Compound & Space group & Case & expt. & Theory & Result \\
\hline
Mg3N2 & P63/mmc & - & Mg3N2 (cubic, Ia-3): density = 2.71 g/cm³ (298 K) & r2SCAN meta-GGA & unit-cell edge length a 3.458 Å; lattice constant c 12.08 Å; density 2.679 g/cm3; mean nearest-neighbour distance 2.066 Å \\
Mg$_4$SnSe$_2$Te$_3$ & R3m, No. 160 & - & - & r2SCAN meta-GGA & unit-cell edge length a 4.128 Å; lattice constant c 51.27 Å; density 4.981 g/cm3; mean nearest-neighbour distance 2.904 Å; shortest center-to-vertex distance in the Te coordination polyhedron 2.935 Å; longest Te–neighbour distance in the first coordination sphere 3.138 Å \\
YNbSe$_4$ & C2/c, No. 15 & +2% biaxial strain parallel to (010) & - & r2SCAN meta-GGA & unit-cell edge length a 8.323 Å; cell length b 13.92 Å; lattice constant c 6.571 Å; density 5.403 g/cm3; mean nearest-neighbour distance 2.600 Å; shortest center-to-vertex distance in the Nb coordination polyhedron 2.451 Å \\
Ga$_2$Al$_3$As$_2$Sb$_3$ & R3m, No. 160 & pressure: 1.5 GPa & - & HSE06 hybrid DFT & unit-cell edge length a 4.183 Å; lattice constant c 51.41 Å; density 4.703 g/cm3; mean nearest-neighbour distance 2.524 Å; average nearest-neighbor distance at the 4-coordinate As site 2.503 Å \\
Mg$_2$ZnO$_3$ & I4/mmm, No. 139 & pressure: 16 GPa & - & r2SCAN meta-GGA & unit-cell edge length a 2.914 Å; lattice constant c 12.35 Å; density 5.131 g/cm3; mean nearest-neighbour distance 2.046 Å; shortest center-to-vertex distance in the Mg coordination polyhedron 2.041 Å; longest Mg–neighbour distance in the first coordination sphere 2.061 Å \\
Zr3Co & Cmcm & - & a = 3.27, b = 10.84, c = 8.95 Å (diffraction, on the paper's own axes), density = 7.07 g/cm³ (PuBr3 (BRe3) type) & r2SCAN meta-GGA & unit-cell edge length a 3.239 Å; cell length b 10.77 Å; lattice constant c 9.070 Å; density 6.982 g/cm3; mean nearest-neighbour distance 2.579 Å; shortest center-to-vertex distance in the Co coordination polyhedron 2.567 Å \\
InTaSe$_4$ & P2/c, No. 13 & -1% uniaxial deformation along [100] & - & r2SCAN meta-GGA & unit-cell edge length a 5.910 Å; cell length b 7.712 Å; lattice constant c 6.551 Å; density 6.811 g/cm3; mean nearest-neighbour distance 2.558 Å; shortest center-to-vertex distance in the In coordination polyhedron 2.671 Å \\
Mg$_4$IrNiIn$_2$ & P-6m2, No. 187 & - & - & r2SCAN meta-GGA & unit-cell edge length a 4.560 Å; lattice constant c 8.394 Å; density 6.347 g/cm3; mean nearest-neighbour distance 2.689 Å \\
Pb$_2$CdSe$_2$Te & P-3m1, No. 164 & - & - & r2SCAN meta-GGA & unit-cell edge length a 4.331 Å; lattice constant c 10.64 Å; density 7.804 g/cm3; mean nearest-neighbour distance 3.021 Å \\
Mg$_3$Zn$_3$S$_5$Se & P3m1, No. 156 & - & - & r2SCAN meta-GGA & unit-cell edge length a 3.937 Å; lattice constant c 19.36 Å; density 3.249 g/cm3; mean nearest-neighbour distance 2.378 Å \\
ordered Sc$_{0.2}$Al$_{0.8}$N & I-4m2, No. 119 & - & - & r2SCAN meta-GGA & unit-cell edge length a 3.154 Å; lattice constant c 22.45 Å; density 3.314 g/cm3; mean nearest-neighbour distance 1.921 Å; shortest center-to-vertex distance in the Sc coordination polyhedron 2.069 Å; longest Sc–neighbour distance in the first coordination sphere 2.069 Å \\
ordered Sc$_{0.5}$Al$_{0.5}$N & R3m, No. 160 & pressure: 8 GPa & - & r2SCAN meta-GGA & unit-cell edge length a 3.208 Å; lattice constant c 16.06 Å; density 3.479 g/cm3; mean nearest-neighbour distance 1.921 Å; shortest center-to-vertex distance in the Al coordination polyhedron 1.863 Å; longest Al–neighbour distance in the first coordination sphere 1.941 Å \\
MgZn3S2Se2 & Amm2 & - & - & r2SCAN meta-GGA & unit-cell edge length a 3.946 Å; cell length b 7.940 Å; lattice constant c 11.19 Å; density 4.192 g/cm3; mean nearest-neighbour distance 2.392 Å \\
TiCu$_2$Al & P2/m, No. 10 & - & - & r2SCAN meta-GGA & unit-cell edge length a 4.687 Å; cell length b 2.607 Å; lattice constant c 4.943 Å; density 6.016 g/cm3; mean nearest-neighbour distance 2.607 Å; cell angle beta (conventional cell) 112.6 ° \\
SbS2 & C2/m & - & - & r2SCAN+D3(BJ) & unit-cell edge length a 15.29 Å; cell length b 3.906 Å; lattice constant c 11.59 Å; density 4.308 g/cm3; mean nearest-neighbour distance 2.333 Å; cell angle beta (conventional cell) 124.1 ° \\
In3Ga2P4As & Imm2 & -0.5% biaxial strain in the (001) plane & - & HSE06 hybrid DFT & unit-cell edge length a 4.043 Å; cell length b 4.053 Å; lattice constant c 29.15 Å; density 4.747 g/cm3; mean nearest-neighbour distance 2.462 Å; shortest center-to-vertex distance in the In coordination polyhedron 2.532 Å \\